DFT results

K2TlV3F12 (R-3m); r2SCAN; maximum spin magnetic moment on a single atom 1.890 μ_B
NaLiCr2F8 (Immm); r²SCAN+rVV10; maximum spin magnetic moment on a single atom 2.361 μ_B
Mn2SeSO8 (Amm2), spins alternating (100) planes; r2SCAN; maximum spin magnetic moment on a single atom 4.562 μ_B; total energy relative to the ferromagnetically initialized calculation -16.64 meV per Mn atom
LuCoSn (Pnma); PBE; maximum spin magnetic moment on a single atom 0.000 μ_B
TiVO4 (Pmn21); revTPSS; maximum spin magnetic moment on a single atom 0.968 μ_B
Rb2Nb4V2O13 (C2/m); r2SCAN; maximum spin magnetic moment on a single atom 2.390 μ_B
Cr2Al4O9 (Pbam); PBE+U; maximum spin magnetic moment on a single atom 3.040 μ_B
Pb2CoV2O8 (P21/m); r2SCAN; maximum spin magnetic moment on a single atom 2.610 μ_B
TiMo2ReS8 (P-6m2); LDA; maximum spin magnetic moment on a single atom 0.004 μ_B
NdOCl (Cmme), -1% uniaxial strain along [100]; PBE; maximum spin magnetic moment on a single atom 2.826 μ_B; strain energy 0.736 meV/atom; uniaxial normal stress (compression negative) -1.170 GPa
Li4CuCoO4 (P2/m), +1% biaxial strain in the (001) plane, other dimensions held; PBE; maximum spin magnetic moment on a single atom 0.994 μ_B; strain energy 1.264 meV/atom; direction-averaged in-plane stress σip (positive for tension) 2.581 GPa
SbReVO6 (P21); PBE+U; maximum spin magnetic moment on a single atom 1.880 μ_B
CdCl2-type cobalt chloride, +1.6% uniaxial strain along [11-20], other dimensions held; rVV10; maximum spin magnetic moment on a single atom 2.508 μ_B; strain energy 1.147 meV/atom; uniaxial normal stress (compression negative) 1.089 GPa; vs lab value: unstrained CoCl2 (rhombohedral, R-3m): ordered moment = 3.1 μB (for Co, neutron diffraction)
TiReS3Se (P3m1), -1% biaxial strain in the (0001) plane; PBE+D3(BJ); maximum spin magnetic moment on a single atom 0.270 μ_B; strain energy 2.503 meV/atom; direction-averaged in-plane stress σip (positive for tension) -1.871 GPa
ScBiMn2O6 (R3); r2SCAN; maximum spin magnetic moment on a single atom 4.330 μ_B
lithium manganese(III) oxide (P2/c); revPBE; maximum spin magnetic moment on a single atom 3.417 μ_B; vs lab value: LiMnO2 (Pmmn): ordered moment = 3.69 μB (for Mn, at 11 K, by neutron diffraction, on a powder)